EuB2O4 (Pbcn): theory against experiment

Volume
- calculated, hybrid DFT (HSE06): 12.53 Å³/atom
- calculated, PBE+U: 12.85 Å³/atom
- calculated, DFT (r2SCAN): 12.2 Å³/atom
- measured: 12.34 Å³/atom (diffraction)

Density
- calculated, DFT (r2SCAN): 4.62 g/cm³
- calculated, hybrid DFT (HSE06): 4.5 g/cm³
- measured: 4.61 g/cm³